DFT results

## rhombohedral SrNbSb₂ in R3̄m
PBEsol+DMFT results
largest local d moment surviving at long times in the paramagnet: 0.421 μB
max. instantaneous d moment: 1.830 μB
mass enhancement m*/m: 1.290

## Cu2ZnGeTe4 in I-4
DFT (r2SCAN) results
enthalpy of formation: -0.24 eV/atom

## Rh7In in Fm-3m
DFT (PBEsol) results
Poisson's ratio from the Hill-averaged bulk and shear moduli: 0.276
longitudinal wave velocity of the polycrystalline aggregate: 6.005 km s⁻¹
isotropic aggregate VS: 3.342 km s⁻¹
Debye temperature from elastic constants: 458.5 K

## Ta2SnS4Se2 in P3m1
rev-vdW-DF2 results
mean atomic volume: 21.5 Å^3/atom

## cubic HfNi₄Li in F4̄3m
hybrid DFT (HSE06) results
enthalpy of formation: -0.24 eV/atom

## α-Li₃N, under biaxial strain of -1% in the (0001) plane
DFT (r2SCAN) results
mean atomic volume: 10.7 Å^3/atom
expt.: unstrained Li3N (P6/mmm): volume 11.36 Å³/atom (diffraction)

## monoclinic C₃H₅AuIN in P2₁/m
SevenNet-l3i5+D3(BJ) (machine-learned potential) results
remark: doubtful: it relaxed to a cell whose proportions differ from the given one's by over 8%
mean atomic volume: 13.1 Å^3/atom

## Ta₂AlC MAX phase
DFT (PBEsol) results
bulk modulus B: 207 GPa
expt.: bulk modulus 251 GPa (by compression in a diamond-anvil cell)

## Zr2S3Se in Fmm2, at 16 GPa
rVV10 results
density of electronic states g(E) within roughly 0.2 eV on either side of the Fermi level: 0.437 states/eV per atom

## orthorhombic SnHg₂Zn₂S₅ in C222₁
DFT (PBEsol) results
mean atomic volume: 24.0 Å^3/atom

## tetragonal CdZn₄SSe₄ in I4̄m2
DFT (PBEsol) results
mean atomic volume: 22.8 Å^3/atom

## tetragonal Co₅Al₄Sn in P4/mmm
DFT (LDA) results
density of electronic states g(E) within roughly 0.2 eV on either side of the Fermi level: 0.474 states/eV per atom

## TiPdAu in I4mm
DFT (r2SCAN) results
density of electronic states g(E) within roughly 0.2 eV on either side of the Fermi level: 0.458 states/eV per atom
mean carrier speed at the Fermi energy: 4.096 10⁵ m/s

## Mn4FeGe in Cmmm
DFT (PBEsol) results
remark: doubtful
mean atomic volume: 11.1 Å^3/atom

## orthorhombic FePd₆Ni₂ in Fmmm, under biaxial strain of +2.4% in the (001) plane
DFT (PBEsol) results
net magnetization: 0.72 μB per atom

## tetragonal GdCuOSe in P4/nmm
PBEsol+U results
net magnetization: 1.75 μB per atom